CoIrPt4Al8 (C2/m), under biaxial strain of -2.4% in the (010) plane / r2SCAN meta-GGA / unit-cell parameter a 13.53 Å / length of lattice vector b 4.273 Å / lattice parameter c 7.092 Å / ρ_calc 10.26 g cm⁻³ / nearest-neighbor distance averaged over all atoms 2.473 Å / shortest Co–X distance (X in the first shell) 2.506 Å
ordered Cd0.5Zn0.5PbO2 (Imm2), at 5 GPa / r2SCAN meta-GGA / unit-cell parameter a 5.680 Å / length of lattice vector b 5.765 Å / lattice parameter c 7.792 Å / ρ_calc 8.542 g cm⁻³ / nearest-neighbor distance averaged over all atoms 2.112 Å / shortest Pb–X distance (X in the first shell) 2.311 Å
geikielite (magnesium titanate), ordered R-3 structure with 25% unlike-atom pairs / HSE06 hybrid DFT / unit-cell parameter a 5.043 Å / lattice parameter c 13.87 Å / ρ_calc 3.920 g cm⁻³ / nearest-neighbor distance averaged over all atoms 1.898 Å [lab value: MgTiO3 (geikielite, R-3): density = 3.895 g/cm³; MgTiO3 (ilmenite, R-3): a = 5.053, c = 13.89 Å (powder)]
V3Mn2ReCo3Pt3 (P-1), under biaxial strain of -1.5% in the (100) plane / DFT (PBEsol) (remark: doubtful) / unit-cell parameter a 5.168 Å / length of lattice vector b 5.146 Å / lattice parameter c 6.277 Å / ρ_calc 13.72 g cm⁻³ / nearest-neighbor distance averaged over all atoms 2.544 Å / shortest Co–X distance (X in the first shell) 2.532 Å
FePt6Ni (P4/mmm), under biaxial strain of +1% in the (001) plane / DFT (PBEsol) / unit-cell parameter a 3.878 Å / lattice parameter c 7.565 Å / ρ_calc 18.75 g cm⁻³ / nearest-neighbor distance averaged over all atoms 2.707 Å / shortest Fe–X distance (X in the first shell) 2.705 Å / maximum distance from Fe to its first-shell neighbors 2.742 Å
TiNi3Ge2 (P63/mmc), -1.6% [0001] uniaxial strain / r2SCAN meta-GGA / unit-cell parameter a 4.020 Å / lattice parameter c 10.69 Å / ρ_calc 8.197 g cm⁻³ / nearest-neighbor distance averaged over all atoms 2.430 Å / shortest Ti–X distance (X in the first shell) 2.657 Å / maximum distance from Ti to its first-shell neighbors 2.807 Å
CoSn2 (I4/mcm), -1.5% uniaxial strain along [001] / r2SCAN meta-GGA / unit-cell parameter a 6.336 Å / lattice parameter c 5.350 Å / ρ_calc 9.165 g cm⁻³ / nearest-neighbor distance averaged over all atoms 2.701 Å / shortest Co–X distance (X in the first shell) 2.675 Å / maximum distance from Co to its first-shell neighbors 2.714 Å [lab value: unstrained CoSn2 (C16 (CuAl2 type), I4/mcm): a = 6.361, c = 5.452 Å (X-ray diffraction)]
Eu2O2Se (P-3m1) / DFT (PBEsol) / unit-cell parameter a 3.870 Å / lattice parameter c 6.938 Å / ρ_calc 7.656 g cm⁻³ / nearest-neighbor distance averaged over all atoms 2.446 Å / shortest Se–X distance (X in the first shell) 3.016 Å / maximum distance from Se to its first-shell neighbors 3.016 Å [lab value: a = 3.902 Å (single crystal, 100 K, single-crystal X-ray diffraction)]